Compound	Symmetry	Theory	Mean atomic volume [Å³/atom]	experimental value
Cs2CuBr7	I4/mmm	r2SCAN+rVV10	34	-
CsMnRhCl6	P312	r2SCAN+U+rVV10	30	-
La3Ga3Al	C2/m	r2SCAN	26	-
Ru2ZnB	Cmcm	r2SCAN	12	-
ScRhIrGa	Pmmm	r2SCAN	15	-
Ca3AgBi2	Pnma	r2SCAN+rVV10	30	-
LaZn2Sn2	I4/mmm	r2SCAN	24	-
Zr2NiRuSb2	I-42d	r2SCAN	20	-
Mg4RhAgAu2	R-3m	r2SCAN	17	-
Ru6ZnGa5	Cmmm	r2SCAN	13	-
KTl2NpF8	I-4m2	r2SCAN	18	-
spinel CdGa2O4	Fd-3m	r2SCAN	11	-
NaAlAsH	P63mc	r2SCAN	19	-
La2NiCu	P21/m	r2SCAN	24	-
KGa(CO3)2	R-3	r2SCAN	12	-
TiTa	P4/nmm	r2SCAN	18	-
C15 ScFe2	-	r2SCAN	15	volume = 14.53 Å³/atom (diffraction)
ScFePd6	P4/mmm	r2SCAN	15	-
elemental silicon (Si)	P2221	r2SCAN	21	Si (Fd-3m): volume = 20.02 Å³/atom (diffraction)
YCu2Sn2	P21/m	r2SCAN	20	-
Pb3MgTa2O9	P-3m1	r2SCAN	13	-
CuAu2F12	C2/c	r2SCAN+U	13	-
CsPaIrO6	Imma	r2SCAN	17	-
BaMgGe	P213	r2SCAN	32	BaMgGe (P4/nmm): volume = 28.42 Å³/atom (diffraction)
Sr2Ir4ZnGe3	P-4m2	r2SCAN	19	-
Ti2Co2Sn	R-3m	r2SCAN	15	-
RbKReF6	P-31c	r2SCAN	18	-
C4H6N6O3	C2/c	r2SCAN+rVV10	9	volume = 9.76 Å³/atom (100 K, diffraction)
ZnIn2Ga9	P4/mmm	r2SCAN	19	-
CuGa2(SeO3)4	P21/c	r2SCAN+U+rVV10	13	-
CaLaNi2Al4	Amm2	r2SCAN	19	-
LaMoRuP2	I-4m2	r2SCAN	18	-